DFT results

DFT-r2SCAN gives tetragonal InNbZr2 [P4/mmm] a lattice parameter a of 3.552 angstrom, a length of lattice vector c of 6.762 angstrom, a mass density of 7.594 g cm⁻³, a mean nearest-neighbour distance of 2.998 angstrom and a shortest interatomic distance d_min of 2.966 angstrom. DFT-HSE06 predicts that rhombohedral ZnCdSe2(11-20) surface [R3m] (film thickness 4.1 Å) has a calculated energy band gap of 3.04 eV. In the lab, bulk ZnCdSe2 (alloy, F-43m) shows a band gap of 2.1 eV (experimental value quoted from Adachi's 2009 compilation). MS-PBEl gives a neutral Sc-on-Y antisite (site 1 of 2) in rhombohedral In3Sc2Y2N7 [R3m] (42 atoms/cell) a calculated largest energy gap near the Fermi level of 1.413 eV and a calculated energy of the lowest unoccupied state relative to the highest occupied state of 1.413 eV. DFT-r2SCAN predicts that orthorhombic Pt3CoFe2(010) surface [Cmmm] (film thickness 17.0 Å) has a mean nearest-neighbour distance of 2.649 angstrom, a distance between the top and bottom atomic planes of the slab of 15.35 angstrom and a shortest interatomic distance d_min of 2.615 angstrom. r2SCAN+SOC gives In on the Ga site in trigonal GaRu3Ti2 [P-3m1] (on 1 of 6 sublattice sites) a DOS near E_F (about ±0.4 eV) of 0.550 states/eV per atom. DFT-PBEsol gives monoclinic Zn3CdS2Se2 [Cm] an orientationally averaged effective hole mass (harmonic average) of 0.272 m_e, an isotropic shear modulus μ (Hill approximation) of 26.44 GPa, a Hill-averaged Young's modulus of 70.07 GPa, a VRH Poisson's ratio of 0.325 and a polycrystalline P-wave velocity of 4.522 km/s. MS-PBEl gives hexagonal Al2RuHf6 [P-62m] a DOS near E_F (about ±0.4 eV) of 0.937 states/eV per atom. GAM gives rhombohedral MoZnF6(11-20) surface [R-3] (film thickness 13.0 Å) an electron affinity χ of 6.00 eV.